DFT results

* orthorhombic BaMnF$_{4}$ in Cmc2$_{1}$: r2SCAN+rVV10, Reuss's bound, as under hydrostatic pressure bulk modulus 53 GPa
* ceria (CeO$_{2}$): DFT (PBE) bulk modulus 174 GPa; vs experiment: bulk modulus 220 GPa (fluorite)
* hauerite (MnS2) in Pa-3: PBE+U bulk modulus 60 GPa; vs experiment: bulk modulus 76 GPa (hauerite, powder, isothermal, static compression)
* rocksalt EuTe: PBE+D3 bulk modulus 38 GPa; vs experiment: bulk modulus 40 GPa (high-pressure compression)
* BaCrO4 in Pnma: r2SCANh bulk modulus 56 GPa; vs experiment: bulk modulus 53 GPa (high-pressure X-ray diffraction in methanol-ethanol)
* h-LuMnO$_{3}$ in P6$_{3}$cm: DFT-LDA bulk modulus 189 GPa
* monticellite (CaMgSiO4) in Pnma: PET-OMat, Reuss's bound at 300 K, on a structure that the potential relaxed and DFT didn't bulk modulus 92 GPa; vs experiment: bulk modulus 113 GPa (monticellite, 300 K)
* YAB (YAl$_{3}$(BO$_{3}$)$_{4}$) in R32: RPBE bulk modulus 173 GPa